With RPBE, we obtain for HgTe (F-43m) a bulk modulus B_0 of 28 GPa. In experiments on it, the bulk modulus is 42.3 GPa.
With r2SCAN+D3, we obtain for NaSi3BO8 (P-1) a bulk modulus B_0 of 79 GPa. When it is measured, the bulk modulus is 69.8 GPa (triclinic feldspar, B ordered in T1o, single crystal, 300 K, high-pressure single-crystal X-ray diffraction).